Computed values

Compound, Space group, System, Functional, Remark, Result, measured
AuAg3In8, Pm-3m, "(1 1 1) surface plane, 7.6 Å slab", r2SCAN+SOC, doubtful, mean density of states in a window of roughly ±0.2 eV centred on EF 0.274 states/eV per atom, -
Mn3Fe4, R3m, "Ru on the Fe site (site 1 of 4), x_Ru = 25%", PBEsol+DMFT, not the ground state, long-time d-shell moment in the paramagnet (maximum over sites) 3.248 μB; largest equal-time local magnetic moment of any d shell 3.497 μB, -
CsKAcBiTe4, P2/m, -, r²SCAN, -, ρ 5.434 g/cc; mean nearest-neighbor separation 3.372 Å; a-axis length 8.249 Å; b lattice parameter 4.760 Å; c lattice constant 9.131 Å; β (conventional cell) 107.6 deg, -
InGa3Se2S2, P-3m1, -, HISS, -, calculated largest energy gap near the Fermi level 2.291 eV; calculated electronic gap between occupied and empty levels 2.291 eV, -
YSc6InN8, C2/m, -, r²SCAN, -, a-axis length 10.24 Å; b lattice parameter 4.589 Å; c lattice constant 9.116 Å, -
Hf3Ti2Se8Te2, -, "S on the Se site (site 1 of 8) in a sheet, 1/16 substitution", LDA, -, E_vac − EF 5.39 eV, -
Hf2MnIr, Fm-3m, -, r²SCAN, -, a-axis length 6.412 Å, -
Au2CuZrTe4, Fmm2, -, SevenNet-0 (machine-learned potential), -, V/N 31.0 Å³/atom, -
6H-PbI2, P3m1, "sheet, 1 layer", LDA, doubtful: it includes the strain energy of another functional's geometry, formation energy -0.89 eV atom⁻¹, -
Ba4Pd2TeS, Imma, -, GGA-PBEsol, -, V/N 35.4 Å³/atom, -
HfCoAl2, Cmcm, "(0 0 1) surface plane, 6.6 Å slab", HISS, -, E_vac − EF 3.78 eV, -
trigonal LN, -, -, HSE, -, V/N 10.5 Å³/atom, "volume 10.63 Å³/atom (293 K, diffraction)"
Pd4NiPt, P1, -, GGA-PBEsol, -, ρ 13.32 g/cc; mean nearest-neighbor separation 2.643 Å; average distance from Ni to its 11 nearest neighbors 2.664 Å; average distance from Pt to its 11 nearest neighbors 2.690 Å, -
Mg2YPd4Sn, R-3m, "neutral Mg vacancy, 32-atom supercell, referenced to the pure elements", rMS-RPBEl, doubtful: it includes the strain energy of another functional's geometry, formation energy E_f 1.79 eV, -
InGa2P3, C2/m, "(1 0 0) surface plane, 17.9 Å slab", LDA, -, calculated smallest valence-to-conduction band gap at the same k-point 0.517 eV, -
Au2AgCuIn, R3m, -, HSE, -, mean density of states in a window of roughly ±0.2 eV centred on EF 0.294 states/eV per atom, -